Simulation summary

When Al2TaTi5C4 [P3m1, No. 156] is calculated with DFT (PBEsol), the formation energy from the elements is -0.82 eV/atom.
We ran DFT (PBE) on TiCoNiAl [P4mm] and found that its formation energy from the elements is -0.52 eV/atom.
We ran DFT (PBE) on AlWN2 [P3m1, No. 156] (remark: doubtful: it includes the strain energy of another functional's geometry) and found that its formation energy from the elements is -0.75 eV/atom.
When Pt2TiZrSi2 [Pmn21, No. 31] is calculated with PET-MAD-S 1.6+D3(BJ) (machine-learned potential), the formation energy from the elements is -1.17 eV/atom.
We ran PBEsol+D3(BJ) on Lu4SeS3 [Pm-3m, No. 221] (remark: doubtful: it includes the strain energy of another functional's geometry) and found that its formation energy from the elements is -1.97 eV/atom.
We ran DFT (PBEsol) on PtAs2 (platinum diarsenide) [P-3m1, No. 164] (remark: doubtful: it includes the strain energy of another functional's geometry) and found that its formation energy from the elements is -0.19 eV/atom. Experimentally, PtAs2 (Pa-3) has a formation enthalpy of -175.7 kJ/mol, or -0.6071 eV/atom (powder, 298 K, torsion effusion decomposition pressures).
When chalcopyrite AgInSe2 [I-42d] is calculated with SevenNet-0 (machine-learned potential), the formation energy from the elements is -0.43 eV/atom. Measurements on it find a formation enthalpy of -241.8 kJ/mol.
When ScTaS6 [Pm] is calculated with DFT-LDA, the formation energy from the elements is -1.18 eV/atom.
When SnCa2P2Cl2 [Pm, No. 6] is calculated with DFT (PBEsol), the formation energy from the elements is -1.19 eV/atom.
We ran DFT (PBE) on GaAlInScN4 [P2/m, No. 10] (remark: doubtful: it includes the strain energy of another functional's geometry) and found that its formation energy from the elements is -0.60 eV/atom.
We ran revPBE+D3(BJ) on α-gallium nitride (remark: doubtful: it includes the strain energy of another functional's geometry) and found that its formation energy from the elements is -0.46 eV/atom. As measured, GaN (P63mc) has a formation enthalpy of -37.7 kcal/mol (standard heat of formation extracted from N2 equilibrium pressure curve, equilibrium N2 pressure).
We ran DFT (PBEsol) on Al4Sb2AsP [P-42m] and found that its formation energy from the elements is -0.27 eV/atom.
We ran DFT (PBEsol) on a sheet of SnHfPtSe6 and found that its formation energy from the elements is -0.65 eV/atom.
When Sn2GeSeTe2 [P3m1, No. 156] is calculated with revPBE (remark: doubtful: it includes the strain energy of another functional's geometry), the formation energy from the elements is -0.21 eV/atom.
We ran DFT (PBEsol) on Nb2CrMnP2 [Pmn21] and found that its formation energy from the elements is -0.88 eV/atom.
We ran PET-OMat-S (machine-learned potential) on Al2InP3 [P3m1, No. 156] (remark: doubtful: it includes the strain energy of another functional's geometry) and found that its formation energy from the elements is 0.12 eV/atom.
When GaInCdS4 [Ama2, No. 40] is calculated with r2SCAN meta-GGA, the formation energy from the elements is -0.80 eV/atom.
When In2SeS [Pmn21] is calculated with PET-OMat-S (machine-learned potential), the formation energy from the elements is -0.50 eV/atom.
When GeSi2N4 [P21/m, No. 11] is calculated with DFT-LDA (remark: doubtful: it includes the strain energy of another functional's geometry), the formation energy from the elements is -1.11 eV/atom.
When SnSiGe2O8 [Immm, No. 71] is calculated with SevenNet-l3i5+D3(BJ) (machine-learned potential), the formation energy from the elements is -1.90 eV/atom.
We ran RPBE on Zn3Be3Se3Te2S [P31m, No. 157] and found that its formation energy from the elements is -0.47 eV/atom.
We ran DFT (PBEsol) on Sn5SiGe6 [P31m] and found that its formation energy from the elements is 0.05 eV/atom.
When Sn2Cu3Ni3 [P-6m2, No. 187] is calculated with DFT (PBEsol), the formation energy from the elements is -0.13 eV/atom.
We ran SevenNet-0 (machine-learned potential) on LaBi3Sc2Al2O12 [P-4] and found that its formation energy from the elements is -2.50 eV/atom.